Calculated properties

When the (102) surface of Nb2V3Si4 (space group P21/c) is calculated with DFT-r2SCAN, the E$_{vac}$ − E$_{F}$ is 4.4 eV.
When Y3ScS6 (space group P21/m) is calculated with a photodiode's simulation (drift-diffusion, with HSE06's gap and AMSET on r²SCAN's bands), the photodiode f$_{3dB}$ is 12.18 GHz, the bandwidth-efficiency product is 11.59 GHz and the saturation photocurrent per unit area is 2945.4 A/cm².
When Ta$_{2}$ZrN (space group I4/mmm, no. 139) is calculated with G0W0@r²SCAN, the G0W0 electron lifetime at 2 eV is 7.7 fs, the inelastic mean free path of electrons at 2 eV from one-shot GW is 4.5 nm, the inelastic mean free path of electrons at 5 eV from one-shot GW is 0.9 nm, the G0W0 hole lifetime at 2 eV is 3.4 fs and the G0W0 hole inelastic mean free path at 2 eV is 1.28 nm.
Measurements on Ag2CdSiS4 (Pmn21) find a band gap of 2.56 eV (powder, diffuse reflectance). We ran DFT-HSE06 on Ag2CdSiS4 (space group I-4) and found that its calculated minimum direct energy gap is 2.68 eV.
In the lab, Y2Si2O7 (P-1) shows a density of 4.18 g/cm³ (α, theoretical (X-ray) density). When α-Y$_{2}$Si$_{2}$O$_{7}$ is calculated with DFT-r2SCAN, the density is 4.38 g/cc, the ΔE vs. competing phases is 29 meV per atom and the E$_{coh}$ is 6.88 eV/atom.
When MgCaO$_{2}$ (space group Pmmn, no. 59) is calculated with DFT-r2SCAN, the highest principal lattice thermal conductivity (LTC) at room temperature from an r2SCAN phonon BTE calculation is 7.73 W/(m·K).
When ZnSiAsP (space group Cc, no. 9) (temperature: 300, mass of: Si, mass: 65.4) is calculated with Boltzmann equation in r²SCAN+rVV10, with Si's mass set to 65.4, the κ$_{l}$,avg (300 K, BTE, r2SCAN, mass of one element modified) is 24.55 W/(m·K), the maximum directional κ$_{L}$ at room temperature from the r2SCAN phonon Boltzmann transport equation with one element's mass modified is 25.92 W/(m·K), the κ$_{lat}$ along the lowest-conductivity axis (T = 300 K, BTE, r²SCAN, mass of one atomic species changed) is 23.71 W/(m·K), the ratio of maximum to minimum directional lattice thermal conductivity at room temperature from the Boltzmann transport equation with r2SCAN and an altered atomic mass for one element is 1.09, the mean phonon thermal conductivity of the isotopically pure crystal at room temperature from the Boltzmann transport equation in r2SCAN, with the mass of one element altered is 25.41 W/(m·K) and the mean relative phonon linewidth at room temperature (BTE, r2SCAN, one element's mass changed) is 0.71 %.
When TiC$_{2}$O$_{6}$ (space group Pa$\bar{3}$, no. 205) (temperature: 300, grain: 20) is calculated with DFT-r2SCAN, the phonon thermal conductivity along the c axis at room temperature from r2SCAN Boltzmann transport calculations is 1.27 W/(m·K).
We ran DFT-r2SCAN on Al$_{7}$Ag$_{4}$Ca$_{3}$(001) surface (space group C2/m, no. 12) and found that its E$_{vac}$ − E$_{F}$ is 3.9 eV.
When GaSr$_{2}$GeP (space group P2$_{1}$/m, no. 11) is calculated with r²SCAN+rVV10, the E$_{form}$ is -0.9 eV/atom.
We ran DFT-r2SCAN on Ti$_{2}$CaN$_{3}$ (space group Immm, no. 71) and found that its density is 4.15 g/cc, its ΔE vs. competing phases is 28 meV per atom, its E$_{coh}$ is 6.02 eV/atom and its N(E$_{F}$) is 0.42 per eV per atom.
When Bi2SiO5 (space group Cmc21) is calculated with DFT-r2SCAN, the density is 7.82 g/cc, the ΔE vs. competing phases is 11 meV per atom and the E$_{coh}$ is 4.91 eV/atom.
We ran DFT-r2SCAN on GaZnAg (space group P3m1, no. 156) and found that its V/N is 16 Å³/atom.
When Mg$_{3}$K$_{2}$S$_{4}$ (space group P2/c, no. 13) is calculated with DFT-r2SCAN, the elastic shear modulus is 8 GPa and the Young's modulus is 22 GPa.
We ran a thermal average over PBEsol's bands (fitted to HSE06's) on ordered Mg$_{0.75}$Zn$_{0.25}$O (space group Pm$\bar{3}$m, no. 221) and found that its m*$_{cond}$ (electrons, HSE06 bands) is 0.311 m0.
We ran Meep, on r²SCAN on TiS (space group P$\bar{6}$m2, no. 187) and found that its extinction ratio of the wire-grid polariser at a wavelength of 365 nm is 21.6 dB and its wire-grid transmittance T at λ = 365 nm is 65 %.
When ordered Mg$_{0.5}$Zn$_{0.5}$S (space group I$\bar{4}$2d, no. 122) (temperature: 300) is calculated with Boltzmann equation in r²SCAN+rVV10, the BTE-calculated mean phonon thermal conductivity κ$_{ph}$ at room temperature using the r²SCAN functional is 14.68 W/(m·K), the smallest eigenvalue of the κ$_{L}$ tensor at room temperature (r2SCAN-BTE) is 14.39 W/(m·K), the highest-to-lowest directional ratio of lattice thermal conductivity κ$_{l}$ at room temperature obtained by solving the BTE with r2SCAN force constants is 1.06, the mean phonon Γ/ω at room temperature (r2SCAN BTE) is 1.09 % and the off-diagonal share of the lattice thermal conductivity at room temperature from r2SCAN Boltzmann transport is 1.42 %.
When BiMnSrF (space group P4/nmm, no. 129) is calculated with DFT-r2SCAN, the V/N is 23 Å³/atom.
We ran DFT-r2SCAN on InPd$_{2}$Ca$_{2}$(100) surface (space group C2/c, no. 15) and found that its E$_{vac}$ − E$_{F}$ is 3.1 eV.
When AuScSi (space group P$\bar{6}$m2, no. 187) is calculated with DFT-r2SCAN, the bulk modulus K is 125 GPa.
We ran r²SCAN+D4 on Ge$_{3}$Te$_{4}$(0001) surface (space group R$\bar{3}$m, no. 166) and found that its surface energy per unit area is 0.1 J m⁻².
We ran r²SCAN with the gap of HSE06, with independent particles on LaCuS2 (space group P21/c) and found that its max. principal RI (λ = 1310 nm) is 2.84.
We ran vdW-DF-cx on As$_{3}$Se$_{2}$ (space group R$\bar{3}$m, no. 166) and found that its V/N is 21 Å³/atom.
When Ga$_{2}$CuAsS$_{2}$ (space group I$\bar{4}$m2, no. 119) is calculated with Boltzmann equation in r²SCAN, the off-diagonal share of the lattice thermal conductivity at room temperature from r2SCAN Boltzmann transport is 1.10 %, the highest-to-lowest directional ratio of lattice thermal conductivity κ$_{l}$ at room temperature obtained by solving the BTE with r2SCAN force constants is 1.54, the smallest eigenvalue of the κ$_{L}$ tensor at room temperature (r2SCAN-BTE) is 7.45 W/(m·K), the mean phonon Γ/ω at room temperature (r2SCAN BTE) is 1.75 % and the avg. lattice thermal conductivity (LTC) at room temperature with the r2SCAN meta-GGA is 10.13 W/(m·K).
Experiment gives Ba0.5Sr0.5TiO3 (alloy, cubic perovskite, Pm-3m) a refractive index of 2.19 (at 850 nm, 298 K, average over 800-900 nm, polycrystalline PLD film on quartz, transmittance). When BaSrTi2O6 (space group P4/mmm) is calculated with r²SCANh, of the electrons alone, at long wavelengths, the optical birefringence is 0.002 and the optical index n is 2.328.
When TaBiO$_{4}$ (space group Pbcn, no. 60) is calculated with r²SCAN+rVV10, the net spin moment is 0.0 μB per atom.
We ran DFT-r2SCAN on Mn$_{3}$Si$_{2}$Se$_{6}$ (space group P$\bar{3}$1c, no. 163) and found that its r2SCAN BTE mean free path Λ$_{50}$ at 50% thermal conductivity accumulation at room temperature is 21.1 nm and its Γ$_{4ph}$/Γ$_{total}$ of heat-carrying phonons at room temperature (r2SCAN, BTE) is 7.4 %.
When orthorhombic LaGaO3 (space group Pnma) is calculated with r²SCAN+rVV10, the E$_{form}$ is -3.0 eV/atom.
We ran at 0 K, r²SCAN+rVV10 on Rb$_{2}$W$_{3}$O$_{12}$Te (space group P31c, no. 159) and found that its largest clamped electro-optic coefficient is 13.48 pm/V, its maximum clamped electro-optic figure of merit n³r is 112.3 pm/V and its maximum clamped electro-optic figure of merit n³r/ε (ε along the field) is 8.04 pm/V.
We ran DFT-r2SCAN on NiVP(001) surface (space group Pnma, no. 62) and found that its E$_{vac}$ − E$_{F}$ is 4.1 eV.
We ran DFT-r2SCAN on ZnAg$_{2}$SiSe$_{2}$S$_{2}$ (space group C2, no. 5) and found that its V/N is 22 Å³/atom.
When ordered TiGa$_{1.5}$Al$_{0.5}$ (space group I$\bar{4}$m2, no. 119) is calculated with DFT-r2SCAN, the net spin moment is 0.0 μB per atom.